{"formula": "trigonal Hf2SnSSe5", "sg": "No. 156", "case": "+1.6% [11-20] uniaxial strain", "xc": "rVV10", "lowest Γ-point phonon frequency excluding acoustic modes (imaginary reported as negative) [cm⁻¹]": 17.02}
{"formula": "orthorhombic ordered Cd0.25Mg0.75Se", "sg": "No. 25", "xc": "SG4", "atomic volume [Å^3/atom]": 26.6}
{"formula": "rhombohedral ZrSeHCl", "sg": "No. 160", "xc": "HSE06+D3(BJ)", "calculated band gap [eV]": 2.63}
{"formula": "orthorhombic GaAl2BAs4", "sg": "No. 38", "xc": "DFT-HSE06", "calculated band gap [eV]": 1.11}
{"formula": "Ge2SiC", "sg": "Pmm2", "case": "-1.5% biaxial strain in the (001) plane", "xc": "r2SCAN+D3(BJ)-ATM", "remark": "doubtful: the k-mesh, or the interpolation on it, may be too coarse", "energy relative to the unstrained structure [meV per atom]": 4.558, "direction-averaged in-plane stress σip (positive for tension) [GPa]": -3.139}
{"formula": "hexagonal IrCu3", "sg": "No. 187", "xc": "DFT-r2SCAN", "ρ(300 K) [μΩ·cm]": 9.2}
{"formula": "rhombohedral SnHfO3", "sg": "No. 160", "xc": "DFT-PBEsol", "εs": 25.5}
{"formula": "orthorhombic B3N2P", "sg": "No. 21", "case": "at 6 gigapascals", "xc": "DFT-PBEsol", "atomic volume [Å^3/atom]": 7.5}
{"formula": "rhombohedral Ga2PbBr6", "sg": "No. 146", "xc": "DFT (LDA)", "lowest Γ-point phonon frequency excluding acoustic modes (imaginary reported as negative) [cm⁻¹]": 32.01}
{"formula": "orthorhombic PbZn3Se3Te", "sg": "No. 25", "xc": "AM05+U", "remark": "doubtful", "mh* (harmonic average over directions) [m0]": 0.795}
{"formula": "tetragonal SrMgGa2Al", "sg": "No. 119", "xc": "PET-OMAD-S (machine-learned potential)", "bulk modulus B0 [GPa]": 48}
{"formula": "orthorhombic Sc2AlN3", "sg": "No. 71", "case": "-1.5% [001] uniaxial strain", "xc": "DFT-HSE06", "unit-cell parameter a [Å]": 3.069, "cell length b [Å]": 4.456, "lattice constant c [Å]": 9.048, "density ρ [g cm⁻³]": 4.265, "mean NN distance [Å]": 2.115, "minimum distance from N to its nearest neighbors [Å]": 2.080}
{"formula": "monoclinic Ba2CaGeTe4", "sg": "No. 10", "case": "with the lattice vectors of Ba2CaSnTe4", "xc": "ωB97X", "calculated smallest valence-to-conduction band gap at the same k-point [eV]": 6.535}
{"formula": "rutile hafnium oxide", "xc": "DFT-HSE06", "atomic volume [Å^3/atom]": 12.6, "experiment": "HfO2 (P21/c): volume = 11.53 Å³/atom (diffraction)"}
{"formula": "rhombohedral CsClF6", "sg": "No. 166", "case": "-1% [11-20] uniaxial strain", "xc": "SCAN+rVV10", "calculated band gap [eV]": 3.41}
{"formula": "trigonal PSeCl", "sg": "No. 156", "case": "with the lattice vectors of AsSeCl", "xc": "DFT (LDA)", "lowest Γ-point phonon frequency excluding acoustic modes (imaginary reported as negative) [cm⁻¹]": 95.57}
{"formula": "monoclinic Li2ZnSiS2Te2", "sg": "No. 5", "xc": "PET-OMat-S (machine-learned potential)", "GH [GPa]": 18.77, "polycrystalline Young's modulus (Hill) [GPa]": 48.05, "ν (Hill average)": 0.280, "polycrystalline longitudinal elastic wave velocity vl [km s⁻¹]": 4.066, "transverse elastic wave velocity in the polycrystal [km s⁻¹]": 2.247, "ΘD (elastic) [K]": 259.0}
{"formula": "tetragonal Ba2RuRhGe2", "sg": "No. 115", "case": "+1% [100] uniaxial strain", "xc": "DFT-HSE06", "D(E) averaged from about 0.2 eV below to about 0.2 eV above EF [states/eV per atom]": 0.706, "energy relative to the unstrained structure [meV per atom]": 0.938, "uniaxial stress (tension positive) [GPa]": 1.060}
{"formula": "SnO2", "sg": "P21", "xc": "SevenNet-0 (machine-learned potential)", "atomic volume [Å^3/atom]": 22.2, "experiment": "SnO2 (P42/mnm): volume = 11.92 Å³/atom (diffraction)"}
{"formula": "tetragonal K2TeBr4I2", "sg": "No. 139", "xc": "DFT-PBEsol", "mh* (harmonic average over directions) [m0]": 0.971, "maximum zone-centre vibrational frequency of the computational cell [cm⁻¹]": 193.4}
{"formula": "monoclinic MgVI4", "sg": "No. 10", "xc": "r2SCAN+D3(BJ)-ATM", "highest spin moment of any atom [μB]": 2.796}
{"formula": "rhombohedral cesium hexafluoroniobate", "sg": "No. 166", "xc": "PET-MAD-S 1.6 (machine-learned potential)", "formation energy per atom [eV per atom]": -3.41}
{"formula": "orthorhombic HfNbN", "sg": "No. 65", "xc": "DFT-PBEsol", "formation energy per atom [eV per atom]": -1.16}
{"formula": "CsRb3AuI2Cl", "sg": "Pm", "xc": "AM05", "remark": "doubtful: it includes the strain energy of another functional's geometry", "E_mix (ref. Rb4AuI2Cl and Cs4AuI2Cl, both P2/m) [meV per atom]": 1.927}